Computed values

r²SCAN+U predicts that Sr6MgW4O18 in P1 has an incompressibility of 88 GPa.
r²SCAN predicts that AgAl5 in P-1 has an incompressibility of 95 GPa.
r²SCAN predicts that BaPd4Al8 in I4/mmm has an incompressibility of 112 GPa.
r²SCAN+rVV10 gives vacancy-ordered layered perovskite cesium bismuth bromide an incompressibility of 16 GPa. In experiments on it, the bulk modulus is 12.3 GPa (powder).
r²SCAN+rVV10 predicts that Sr8CuN2 in C2/m has an incompressibility of 12 GPa.
r²SCAN gives Ba4Ca3 in I4/mmm an incompressibility of 12 GPa.
r²SCAN gives shandite Rh3Sn2S2 in R-3m an incompressibility of 118 GPa.
r²SCAN predicts that Dy2Tl in Pmmn has an incompressibility of 59 GPa.
r²SCAN gives cadmium germanium nitride (CdGeN2) in I-42d an incompressibility of 163 GPa.
r²SCAN+rVV10 gives Sr8SnBi5 in I-4 an incompressibility of 31 GPa.
r²SCAN predicts that Na6CdCl8 in Fm-3m has an incompressibility of 23 GPa.
r²SCAN predicts that GaNbO4 in P2/c has an incompressibility of 214 GPa.
r²SCAN gives Ba2Zn4In3Ge in P-4m2 an incompressibility of 48 GPa.
r²SCAN predicts that Pt2Ga3 in P-3m1 has an incompressibility of 152 GPa.
r²SCAN gives K2Al2O3F2 in C2/m an incompressibility of 46 GPa.
r²SCAN predicts that FeRhPt in Cmcm has an incompressibility of 226 GPa.